compound; symmetry; system; measured; method; remark; result
BeP2 (beryllium phosphide); P2_1/c; at 10 GPa; -; HSE06; -; volume 14.6 Å³/atom
Pb4SO7; R3; -; Pb4SO7 (phase not stated): formation enthalpy = -403 kcal/mol (298 K); LDA; doubtful: it includes the strain energy of another functional's geometry; energy of formation -0.96 eV/atom
melonite (NiTe2); -; -; -; PET-OMat-S (machine-learned potential); doubtful: it includes the strain energy of another functional's geometry; energy relative to the R-3m structure -40.81 meV/atom
BaCuPS4; I-4; +3% biaxial strain in the (001) plane; -; PET-OMAD-S (machine-learned potential); -; "energy relative to the unstrained cell 7.111 meV/atom; mean in-plane stress, positive in tension 1.618 GPa"
Sc6TeSe4; C2/m; -; -; r²SCAN+rVV10; -; volume 21.8 Å³/atom
rocksalt CaO; Fm-3m; -; volume = 13.97 Å³/atom (293 K, diffraction); r²SCAN; -; volume 13.8 Å³/atom
CrCoGe (chromium cobalt germanide); P6_3/mmc; -; volume = 12.43 Å³/atom (300 K, diffraction); SevenNet-l3i5 (machine-learned potential); -; volume 12.4 Å³/atom
In4GaP5 (indium gallium phosphide); I-4; -; -; HSE06; -; volume 24.5 Å³/atom
Cd5S4Se; I4/m; -1% uniaxial strain along [001]; -; MACE-MPA-0 (machine-learned potential); -; "energy relative to the unstrained cell 0.578 meV/atom; uniaxial stress, positive in tension -0.868 GPa"
C10H5F5Fe; P2_1/m; at 2 GPa; -; rev-vdW-DF2; -; calculated smallest direct gap 2.781 eV
Pd2CoNiGe2 (palladium cobalt nickel germanide); P-4m2; -; -; SCAN; -; density of states within about 0.2 eV of the Fermi level 0.388 states/eV per atom
CaTiS3 (calcium titanium sulfide); Pm-3m; -; -; r²SCAN+rVV10; -; energy of formation -1.65 eV/atom
C18H10Cl2O2Se2; P-1; at 2 GPa; -; HSE06+D3; -; calculated band gap 1.74 eV
Sc6Bi2SbTe3; C2/m; -3% biaxial strain in the (001) plane; -; PBEsol; -; "density of states within about 0.4 eV of the Fermi level 0.526 states/eV per atom; energy relative to the unstrained cell 12.55 meV/atom; mean in-plane stress, positive in tension -2.652 GPa"
BaMgNH; P6_3mc; -; -; r²SCAN; -; volume 17.6 Å³/atom
Ca3RhCu; P21/m; -1.6% biaxial strain in the (100) plane; -; r²SCAN; -; "longest distance from Cu to its first shell of neighbours 2.327 Å; strain normal to the (100) plane 1.822 %"
Mn-Fe-Pt-Pd compound MnFe2Pt2Pd5; P4/mmm; -; -; PBEsol; -; "density of states within about 0.2 eV of the Fermi level 0.920 states/eV per atom; spin polarisation near the Fermi level -17.56 %; largest spin moment on one atom 3.711 μB"
ScC2 (scandium carbide); C2/m; -; -; WC; -; density of states within about 0.2 eV of the Fermi level 0.108 states/eV per atom
Cu-Ag-Sn compound Cu2AgSn6; C2/m; on the lattice of Au2AgSn6; -; LDA; doubtful: the k-mesh, or the interpolation on it, may be too coarse; density of states within about 0.2 eV of the Fermi level 0.418 states/eV per atom
CdGa4Bi4Se (cadmium gallium bismuth selenide); R3m; -; -; PET-OMAD-S (machine-learned potential); -; "elastic constant C44 14.23 GPa; Poisson's ratio (Hill average) 0.327; longitudinal speed of sound in a polycrystal 3.011 km/s; transverse speed of sound in a polycrystal 1.527 km/s; elastic Debye temperature 162.2 K"
Ca3MgZn2N2As2; Pm; -; -; PET-OMat-S (machine-learned potential); -; "shear modulus (Hill average) 28.62 GPa; Young's modulus (Hill average) 73.12 GPa; Poisson's ratio (Hill average) 0.278; longitudinal speed of sound in a polycrystal 4.824 km/s; transverse speed of sound in a polycrystal 2.676 km/s; elastic Debye temperature 333.6 K"
LaOs2Ga2C (lanthanum osmium gallium carbide); P4/mmm; -; -; PET-OMAD-S (machine-learned potential); -; bulk modulus 163 GPa
W-Ni compound WNi3; P6_3/mmc; +3.6% biaxial strain in the (11-20) plane; -; WC+SOC; -; density of states within about 0.2 eV of the Fermi level 0.860 states/eV per atom
Ag10Te4SeS; C2; at 6 GPa; -; PBEsol; -; density of states within about 0.4 eV of the Fermi level 0.362 states/eV per atom
In3Ga4BSb8; P3m1; +1.2% uniaxial strain along [11-20]; -; PET-MAD-S 1.6 (machine-learned potential); -; "energy relative to the unstrained cell 0.835 meV/atom; uniaxial stress, positive in tension 0.772 GPa"
Rb2KNb3O9; P3m1; at 12 GPa; -; HSE06; -; "lattice constant a 5.579 Å; lattice constant c 6.847 Å; density 5.692 g/cm³; mean distance to the nearest neighbour 2.060 Å; shortest distance from Nb to its first shell of neighbours 1.888 Å; longest distance from Nb to its first shell of neighbours 1.893 Å"
Cu2HgSnS4 (copper mercury tin sulfide); I-42m; at 4 GPa; -; r²SCAN; -; "onset of strong absorption (10 per μm) 1.565 eV; reflectance at 589 nm 27.50 %; refractive index at 589 nm 2.859; extinction coefficient at 589 nm 0.939; refractive index at 193 nm 2.215; extinction coefficient at 193 nm 1.534"
AgCrTe2 (silver chromium telluride); Cm; -; -; rMS-RPBEl; not the ground state; largest spin moment on one atom 3.147 μB
BaTiS3; P3m1; -; -; PBEsol; -; lowest optical phonon at the zone centre (negative if imaginary) 96.80 cm⁻¹
Ge5C; Fmmm; on the lattice of Si5C; -; PBEsol; -; density of states within about 0.4 eV of the Fermi level 0.159 states/eV per atom
SiSe; Fm-3m; -; -; vdW-DF; -; energy of formation 0.07 eV/atom
AgCuHgSnTe4; I-4; -3% uniaxial strain along [100]; -; BEEF-vdW; -; "energy relative to the unstrained cell 2.202 meV/atom; uniaxial stress, positive in tension -0.647 GPa"